Calculated properties

SevenNet-l3i5+D3(BJ) (machine-learned potential) run on trigonal In5GaSe5S [P3m1] finished: formation energy = -0.5 eV atom⁻¹
PET-OMat-S (machine-learned potential) run on monoclinic ZrTi5N6 [C2/m] finished: cell volume per atom = 10 Å^3/atom
LDA run on monoclinic WMoS2Te2 [Cm], +0.75% (100) biaxial strain finished: hole conductivity effective mass (directional harmonic mean) = 1.332 m_0, elastic strain energy = 1.331 meV atom⁻¹, average in-plane normal stress (+ tensile, − compressive) = 1.424 GPa
LDA run on monoclinic ordered Zr0.5Ti0.5O2 [P2_1], [010] axis strained uniaxially by +3% finished: cell volume per atom = 10 Å^3/atom
HSE06 run on CaPbHf2O6 [Amm2] finished: calculated minimum vertical band gap = 4.477 eV
PBEsol run on monoclinic Pb3C2Ge [Pm] finished: calculated VBM–CBM gap = 0.0 eV
HSE06@PBE run on trigonal In2Ga2SSe3 [P3m1] finished: calculated VBM–CBM gap = 1.1 eV
PBEsol run on rutile-type ZrO2, +1% (001) biaxial strain finished: low-frequency dielectric constant = 37 [observed: unstrained ZrO2 (phase not stated): static permittivity 25]
PBE+D3(BJ) run on trigonal HfSnS4 [P-3m1], -0.8% (0001) biaxial strain finished: lowest zone-centre optic mode frequency (negative when imaginary) = 25.61 cm-1
PET-OMat-S (machine-learned potential) run on tetragonal TiTaCo3Al3 [P-4m2] finished: lowest zone-centre optic mode frequency (negative when imaginary) = 103.6 cm-1
PBEsol run on 2H-SiC [P63mc], at 12 GPa, started as wurtzite (remark: without LO-TO splitting) finished: highest optical phonon frequency at Γ = 877 cm-1 [observed: SiC (3C (zinc blende), F-43m) at ambient pressure: highest zone-centre phonon 797.5 cm⁻¹ (292 K, FTIR reflectance)]
PET-OMat-S (machine-learned potential) run on tetragonal LaNiCoGe2 [I-4m2] finished: bulk modulus B0 = 103 GPa
PBE run on monoclinic ZnCdBi4O12 [Pm], -0.8% (100) biaxial strain finished: cell volume per atom = 14 Å^3/atom
PBE run on hexagonal Zr3Ag4Ge2 [P-62m], -3% (0001) biaxial strain finished: cell volume per atom = 19 Å^3/atom
PBEsol run on tetragonal PtCuTe2 [P4/mmm] finished: formation energy = 0.0 eV atom⁻¹
PBE run on tetragonal Ba2AlTaO6 [P4/mmm] finished: low-frequency dielectric constant = 49
PBE run on trigonal CsTlTiF6 [P3m1], [11-20] axis strained uniaxially by -2% (remark: doubtful) finished: electron effective mass = 7.21 m_0
PBEsol run on monoclinic GeSi2O6 [C2], under uniaxial strain of +2.4% in the [001] direction, other dimensions fixed finished: mean nearest-neighbour distance = 1.640 angstrom
LDA run on trigonal ordered HgS0.5Se0.5 [P3m1], under uniaxial strain of +1.5% in the [0001] direction, other dimensions fixed finished: elastic strain energy = 1.685 meV atom⁻¹, uniaxial stress (tension positive) = 1.438 GPa
PBEsol run on rhombohedral ordered Cd0.5Zn0.5Se [R3m], +4.5% (0001) biaxial strain finished: lattice strain Δd/d0 of the (0001) planes = -3.312 %
r2SCAN run on Cd4SeSTe2 [P4/mmm] finished: cell volume per atom = 25 Å^3/atom
r2SCAN run on tetragonal Ba2HfPbO6 [P4/mmm] finished: hole conductivity effective mass (directional harmonic mean) = 0.636 m_0
r2SCAN run on Fe3Pt4Ni5 [Pmmm], +1.2% uniaxial strain along [001] finished: electronic density of states near the Fermi level (within about 0.4 eV) = 0.625 states/eV per atom, spin polarisation near the Fermi level = -52.44 %, max. atomic spin moment ms = 3.354 μB
PBEsol run on rhombohedral CsLaCl4 [R-3m] finished: cell volume per atom = 33 Å^3/atom
LDA run on B2 ZrRu finished: cell volume per atom = 16 Å^3/atom [observed: volume 17.16 Å³/atom (diffraction)]
PBE run on GaAl2Sb3 [I-4m2], +1% uniaxial strain along [001] finished: electron effective mass = 0.07 m_0
PBE run on AgBiAsI [Pmc21] finished: electronic density of states near the Fermi level (within about 0.4 eV) = 0.360 states/eV per atom
PET-OMat-S (machine-learned potential) run on LiAg2 [P6/mmm] finished: c11 = 84.78 GPa, c12 = 73.40 GPa, c13 = 15.78 GPa, c33 = 126.4 GPa, c44 = -0.89 GPa
MACE-MPA-0 (machine-learned potential) run on monoclinic GeSi2 [C2/m], [100] axis strained uniaxially by +1.2% finished: elastic strain energy = 1.274 meV atom⁻¹, uniaxial stress (tension positive) = 1.588 GPa
GFN1-xTB (tight binding) run on TiMoS3 [P21/m], -0.75% biaxial strain in the (001) plane (remark: doubtful: it relaxed to a cell whose proportions differ from the given one's by over 8%) finished: electronic density of states near the Fermi level (within about 0.2 eV) = 2.157 states/eV per atom, elastic strain energy = 0.478 meV atom⁻¹, average in-plane normal stress (+ tensile, − compressive) = -0.603 GPa
r2SCAN+rVV10 run on tetragonal BaSnO2 [P4mm], lattice parameters set to PbSnO2 values (remark: without LO-TO splitting) finished: highest optical phonon frequency at Γ = 495 cm-1
r2SCAN+D3(BJ) run on monoclinic Al3P2As [Cm] finished: calculated minimum vertical band gap = 2.363 eV